Computed values

In2Al2Ga2Te5Se (Cm), under uniaxial strain of +1.5% in the [010] direction; HSE06+D3; calculated smallest direct gap: 1.620 eV; energy relative to the unstrained cell: 1.232 meV/atom; uniaxial stress, positive in tension: 0.871 GPa
C10H20MgO12 (P-1), pressurized to 0.5 GPa; HSE06+D3(BJ); calculated smallest direct gap: 4.236 eV
LiHg2AlSe4 (I-42m); OFR2; calculated smallest direct gap: 0.876 eV
K2SnAs2 (Ibam); r2SCAN; calculated smallest direct gap: 1.389 eV
C2H6Cd (P21/c), pressurized to 4 GPa; HSE06+D3(BJ); calculated smallest direct gap: 5.052 eV
Al4CO4 (Cmc21); LDA; calculated smallest direct gap: 3.961 eV
HfZrMo4O16 (Pm), -0.8% (001) biaxial strain; CAM-B3LYP; calculated smallest direct gap: 8.055 eV
Mg2V2O7 (P-1), under uniaxial strain of -1% in the [010] direction; HSE06; calculated smallest direct gap: 4.566 eV; hole mass (harmonic mean over directions): 2.747 m_e; energy relative to the unstrained cell: 0.476 meV/atom; uniaxial stress, positive in tension: -1.203 GPa
MoO3-II (P21/m), under +4.5% shear between [100] and [010]; B1WC; calculated smallest direct gap: 4.090 eV; median energy of the optical transitions: 7.078 eV; vs lab value: MoO3 (orthorhombic alpha-MoO3, Pnma): smallest direct gap = 3.2 eV (nanostructure, diffuse reflectance spectroscopy)
ZnO (P3m1), under uniaxial strain of -1.2% in the [11-20] direction; HSE06; calculated smallest direct gap: 2.397 eV; median energy of the optical transitions: 10.16 eV; vs lab value: unstrained ZnO (P63mc): band gap = 3.3 eV (298 K)
Cu2ZnSnSe2Te2 (C2), under uniaxial strain of +1.5% in the [001] direction; HSE06; calculated smallest direct gap: 0.559 eV
Ba2ZnMoO6 (Fm-3m); HSE06; calculated smallest direct gap: 3.785 eV; median energy of the optical transitions: 9.223 eV
Hg4Zn4SeSTe6 (P1), under biaxial strain of +3.6% in the (001) plane, other dimensions fixed; HSE06; calculated smallest direct gap: 0.414 eV
B2O3-I, relaxed from P3121; BLYP; calculated smallest direct gap: 6.801 eV
Mo2S2SeTe, 2D slab; HSE06; calculated smallest direct gap: 1.812 eV
CIN (Pmmn); r2SCAN+D3(BJ); calculated smallest direct gap: 4.336 eV